DFT results

AM05 gives hexagonal vanadium diboride (+0.75% uniaxial strain along [11-20]) a V/N of 8 Å³ per atom. Measurements on unstrained VB2 (P6/mmm) find a volume of 7.93 Å³/atom (295 K, diffraction).

vdW-DF-cx predicts that A7 antimony (+2% biaxial strain in the (0001) plane) has a V/N of 32 Å³ per atom. Measurements on unstrained Sb (R-3m) find a volume of 30.14 Å³/atom (diffraction).

PET-MAD-S 1.6+D3(BJ) (machine-learned potential) predicts that rhombohedral perovskite potassium niobate (-2.25% biaxial strain in the (0001) plane) has a V/N of 13 Å³ per atom. In the lab, unstrained KNbO3 (P4mm) shows a volume of 12.98 Å³/atom (diffraction).

LDA predicts that Ba2TeSe in P4/mmm has a V/N of 38 Å³ per atom.

rigid-ion Morse (force field) predicts that zinc-blende ZnO has a V/N of 12 Å³ per atom. In the lab, ZnO (P63mc) shows a volume of 11.90 Å³/atom (293 K, diffraction).

r2SCAN predicts that HfTa3C4 in P4/mmm has a V/N of 11 Å³ per atom.

vdW-DF-C09 gives bcc molybdenum (at 10 GPa) a V/N of 15 Å³ per atom. When Mo (Im-3m) at ambient pressure is measured, the volume is 15.59 Å³/atom (diffraction).

PBEsol predicts that CsCl-type AuMg has a V/N of 17 Å³ per atom. In the lab, it shows a volume of 17.48 Å³/atom (diffraction).

PBEsol predicts that Hf2ZrB6 in R-3m has a V/N of 10 Å³ per atom.

PET-OMAD-S (machine-learned potential) gives Ta4AsP3 in C2 a V/N of 16 Å³ per atom.

Stillinger-Weber (force field) gives Zn2SeTe in P-4m2 a V/N of 26 Å³ per atom.

PBE predicts that TiNbCAs in P4/mmm has a V/N of 14 Å³ per atom.

PET-OMat-S (machine-learned potential) predicts that B2 CaCd has a V/N of 29 Å³ per atom.

LDA gives tungsten aluminum boride (WAlB) in Cmcm a V/N of 11 Å³ per atom.

PBEsol predicts that zinc-blende GaAs in F-43m (+1.2% uniaxial strain along [110]) has a V/N of 23 Å³ per atom. In the lab, unstrained GaAs (F-43m) shows a volume of 22.59 Å³/atom (diffraction).

PBEsol gives dibarium nitride (Ba2N) in R-3m (+2.4% biaxial strain in the (0001) plane) a V/N of 35 Å³ per atom. Experiment gives unstrained Ba2N (R-3m) a volume of 35.03 Å³/atom (293 K, diffraction).

PBEsol predicts that spinel MgRh2O4 in Fd-3m has a V/N of 11 Å³ per atom. Measurements on MgRh2O4 (Fd-3m) find a volume of 11.08 Å³/atom (diffraction).

PBE gives fcc copper (at 1.5 GPa) a V/N of 12 Å³ per atom. When Cu (Fm-3m) at ambient pressure is measured, the volume is 11.81 Å³/atom (diffraction).

WC gives MgZnSSe in P3m1 (-1.5% biaxial strain in the (0001) plane) a V/N of 23 Å³ per atom.

PBE gives NbRhCoAl in P4mm a V/N of 14 Å³ per atom.

PBEsol predicts that TaW2Nb in Pmmm has a V/N of 16 Å³ per atom.

r2SCAN predicts that hexagonal gallium nitride (at 3 GPa) has a V/N of 11 Å³ per atom. In experiments on GaN (P63mc) at ambient pressure, the volume is 11.52 Å³/atom (diffraction).

PBE predicts that δ-titanium hydride (at 6 GPa) has a V/N of 7 Å³ per atom. Measurements on TiH2 (Fm-3m) at ambient pressure find a volume of 7.42 Å³/atom (diffraction).

PET-OMAD-S (machine-learned potential) gives elpasolite cesium sodium yttrium fluoride a V/N of 18 Å³ per atom.

PET-OMAD-S (machine-learned potential) predicts that WVN2 in P-6m2 has a V/N of 9 Å³ per atom.

vdW-DF-cx gives anatase-type tin dioxide a V/N of 14 Å³ per atom. Measurements on SnO2 (P42/mnm) find a volume of 11.92 Å³/atom (diffraction).

PBEsol gives In2BAs2Sb in I-4m2 a V/N of 25 Å³ per atom.

PET-OMAD-S (machine-learned potential) gives SrAgP in P6_3/mmc a V/N of 23 Å³ per atom. In experiments on it, the volume is 23.09 Å³/atom (diffraction).

SevenNet-0 (machine-learned potential) predicts that AuBaAs in P-6m2 has a V/N of 28 Å³ per atom.

PBEsol gives SrLa3Bi2 in Immm a V/N of 34 Å³ per atom.

PBEsol gives ZnHgSeTe in R3m a V/N of 28 Å³ per atom.

Tersoff (force field) predicts that SiGe in P-3m1 (+1% biaxial strain in the (0001) plane) has a V/N of 22 Å³ per atom.